Calculated properties

| Formula | Symmetry | Case | Method | Remark | Result | observed |
|---|---|---|---|---|---|---|
| TiNbGe | Pmmn, no. 59 | - | PET-OMAD-S (machine-learned potential) | - | softest optical mode frequency at q = 0 (negative if unstable) 107.2 cm^-1 | - |
| KCa2TaO5 | Immm, no. 71 | - | DFT-r2SCAN | - | softest optical mode frequency at q = 0 (negative if unstable) 101.2 cm^-1; relative permittivity εr (electronic contribution, averaged over directions) 3.684; polarization-averaged long-wavelength refractive index 1.919 | - |
| TaNbMo2 | Fm-3m | - | HSEsol+SOC | doubtful: it includes the strain energy of another functional's geometry | relative energy vs. the P4/mmm polymorph -5.56 meV/atom | - |
| Cu4Zn2Al | I4/mmm | - | MACE-MPA-0 (machine-learned potential) | without LO-TO splitting | highest optical phonon frequency at Γ 316 cm^-1 | - |
| Ca3GeN3 | R-3, no. 148 | - | DFT-r2SCAN | - | hole eff. mass (directional harmonic avg.) 1.279 m_e | - |
| HfZr2S2Se2Te2 | Cm | -1.2% biaxial strain in the (001) plane | HSE06+D3(BJ) | - | computed band gap Eg 0.00 eV | - |
| ordered Zr2CTe0.5Se0.5 | P-6m2, no. 187 | - | DFT-HSE06 | - | cell volume per atom 17.1 Å³/atom | - |
| ordered K2Se0.5Te0.5 | P4/mmm, no. 123 | - | mBJ | - | computed band gap Eg 4.07 eV | - |
| MgCu2O4 | I41/a, no. 88 | - | DFT-r2SCAN | - | formation energy -1.28 eV atom⁻¹ | - |
| Cu2PbGeCl6 | R-3, no. 148 | - | GW (G₀W₀@HSE06) | - | computed direct gap Eg,dir 3.373 eV | - |
| TiTaCr4 | F-43m, no. 216 | - | SCAN+rVV10 | - | computed band gap Eg 0.00 eV | - |
| WSi | Amm2, no. 38 | - | DFT-PBEsol | - | cell volume per atom 14.7 Å³/atom | - |
| ordered Cs0.75Rb0.25O | C2, no. 5 | - | DFT-r2SCAN | - | effective mass of electrons 1.20 m_e | - |
| Ba4AsSe2F | P2/m, no. 10 | - | DFT-PBEsol | doubtful | effective mass of electrons 0.34 m_e | - |
| AlBN2 | R3m, no. 160 | at 6 GPa | DFT-PBEsol | - | cell volume per atom 8.0 Å³/atom | - |
| TiTaNb | P3m1 | - | DFT-PBEsol | - | density of states within about 0.2 eV of the Fermi energy 1.483 states/eV per atom; average band velocity magnitude at EF 2.881 10⁵ m/s; Hill-averaged shear modulus GH 49.36 GPa; modulus of elasticity (Hill average) 134.8 GPa; single-crystal elastic constant C11 229.6 GPa; single-crystal elastic constant C12 146.7 GPa | - |
| CuBiS2 | Pnma | - | DFT-r2SCAN | - | unit-cell parameter a 6.222 Å; length of lattice vector b 3.912 Å; lattice constant c 14.46 Å; ρ 6.353 g/cm3; mean distance to the closest neighbouring atom 2.367 Å; minimum first-shell distance around S 2.282 Å | a = 6.134, b = 3.911, c = 14.548 Å (diffraction, on the paper's own axes), density = 6.38 g/cm³ (emplectite, 298 K) |
| BiSeI | C2/m, no. 12 | - | MS-PBEl | - | computed band gap Eg 1.44 eV | BiSeI (Pnma): band gap = 1.3 eV (experimental value quoted from Springer Materials) |
| CaPtGeH | P4/nmm, no. 129 | - | MACE-MPA-0 (machine-learned potential) | - | formation energy -0.69 eV atom⁻¹ | - |
| HfV2N | P4/nmm, no. 129 | on the lattice of HfTa2N | DFT-PBEsol | - | softest optical mode frequency at q = 0 (negative if unstable) 65.63 cm^-1 | - |
| Mg2ZrO4 | Imma | - | r²SCAN+D3(BJ)-ATM | doubtful | hole eff. mass (directional harmonic avg.) 1.772 m_e | - |
| TiNiP | P63/mmc | - | DFT-r2SCAN | - | intrinsic resistivity at 300 K 60.3 uOhm cm | - |
| L1₁-ordered PtCu | - | +4.5% biaxial strain in the (11-20) plane | PET-OMAD-S (machine-learned potential) | - | cell volume per atom 14.2 Å³/atom | - |
| CsF2 | I4/mmm, no. 139 | +3.6% shear strain between [110] and [001] | DFT-r2SCAN | - | density of states within about 0.2 eV of the Fermi energy 0.597 states/eV per atom; average band velocity magnitude at EF 3.909 10⁵ m/s; strain energy 0.797 meV/atom; shear component of the stress tensor 0.330 GPa | - |